First-principles data

Compound, Symmetry, System, Method, Remark, Electron affinity [eV], experiment
GeS (11-20), No. 160, d_slab = 9.4 Å, PBEsol, -, 4.0, GeS (Pnma): electron affinity = 4.11 eV (photoemission ionisation energy minus band gap)
chalcopyrite CuInS2 (110), No. 122, d_slab = 3.9 Å, LDA, -, 4.1, "CuInS2 (chalcopyrite, I-42d): electron affinity = 4.04 eV"
ordered InP0.2As0.8 (100), No. 119, d_slab = 4.3 Å, PBEsol, -, 3.7, -
ordered Hf0.5Zr0.5O2 (100), No. 59, d_slab = 7.2 Å, HSE06@PBE, -, 1.6, -
rock-salt PbSe (001), No. 225, d_slab = 6.2 Å, HSE06, -, 2.9, PbSe (Fm-3m): electron affinity = 4.2 eV
hexagonal diamond Si (11-20), -, "film thickness: 9.6 Å, termination: H", PW91, -, 3.5, -
ordered In0.4Ga0.6P0.2As0.8 (100), No. 119, d_slab = 4.1 Å, PBE+D3(BJ), -, 3.8, -
rutile HfO2 (001), No. 136, d_slab = 8.0 Å, PBE, -, 2.0, HfO2 (phase not stated): electron affinity = 2.7 eV
elpasolite Cs2KScCl6 (110), No. 225, d_slab = 15.7 Å, LDA, -, 3.0, -
BiSbSe3, No. 8, "2D form, 1 layer thick", HSE06@PBE, doubtful, 4.7, -
BiVO4 (100), No. 125, d_slab = 8.4 Å, PBE, -, 5.7, -
NaCl-type AgCl (001), -, d_slab = 5.4 Å, PW91, -, 4.3, AgCl (Fm-3m): electron affinity = 3 eV